{"formula": "B1 calcium sulphide", "observed": "volume = 23.03 Å³/atom (diffraction)", "xc": "MACE-MPA-0+D3(BJ) (machine-learned potential)", "volume [Å³/atom]": 22.5}
{"formula": "KH2PO3S", "sg": "Cm, monoclinic", "case": "+1% equibiaxial strain in (100)", "xc": "PBE", "hole mass (harmonic mean over directions) [m_e]": 7.418, "energy relative to the unstrained cell [meV/atom]": 0.283, "mean in-plane stress, positive in tension [GPa]": 0.300}
{"formula": "ZrSi4C3Ge2", "sg": "R3m", "case": "at 8 GPa", "xc": "LDA", "density of states within about 0.2 eV of the Fermi level [states/eV per atom]": 0.242}
{"formula": "Hf2ZrO6", "sg": "P-3m1, trigonal", "case": "P = 5 GPa", "xc": "r2SCAN", "mean electron mass [m_e]": 1.08}
{"formula": "cubic CsPbBr3", "sg": "Pm-3m", "observed": "volume = 40.45 Å³/atom (diffraction)", "xc": "r2SCAN", "volume [Å³/atom]": 41.5}
{"formula": "Fe2Ni5", "sg": "C2/m, monoclinic", "case": "+4.5% equibiaxial strain in (001)", "xc": "PBEsol", "volume [Å³/atom]": 11.0}
{"formula": "enargite-type copper thiophosphate", "case": "+6.75% [100]/[001] shear strain", "xc": "PBEsol", "calculated band gap [eV]": 1.01}
{"formula": "lead zirconium oxide", "sg": "Amm2, orthorhombic", "case": "[010] axis strained by +1.5%, remaining dimensions unchanged", "xc": "PBEsol", "remark": "without LO-TO splitting", "top optical phonon [cm-1]": 536}
{"formula": "Co4NiGe", "sg": "P-6m2, hexagonal", "case": "P = 7.5 GPa", "xc": "MS2", "net moment [μB/atom]": 1.06}
{"formula": "RuCo3Si4", "sg": "R3, rhombohedral", "case": "-1% equibiaxial strain in (0001)", "xc": "PBEsol", "volume [Å³/atom]": 11.1}
{"formula": "NiAs2Se6", "sg": "P-31m, trigonal", "xc": "PBE", "volume [Å³/atom]": 22.0}
{"formula": "AgCuAl2", "sg": "R3m", "xc": "r2SCAN", "remark": "doubtful", "mean Fermi velocity [10⁵ m/s]": 8.527}
{"formula": "MoCrSi2", "sg": "P21", "case": "-0.8% biaxial strain in the (100) plane", "xc": "TPSS", "density of states within about 0.2 eV of the Fermi level [states/eV per atom]": 0.862}
{"formula": "Sn4ZrS2Se8", "sg": "P-3m1, trigonal", "case": "P = 6 GPa", "xc": "PET-MAD-S 1.6+D3(BJ) (machine-learned potential)", "volume [Å³/atom]": 22.4}
{"formula": "Sn2Ge2SeTe3", "sg": "Pm, monoclinic", "case": "+1% equibiaxial strain in (001)", "xc": "GW (G0W0 from PBE)", "calculated band gap [eV]": 0.73}
{"formula": "ZnCdAl", "sg": "P4mm, tetragonal", "case": "-1% uniaxial deformation along [110]", "xc": "SCAN", "density of states within about 0.2 eV of the Fermi level [states/eV per atom]": 0.255, "mean Fermi velocity [10⁵ m/s]": 10.91}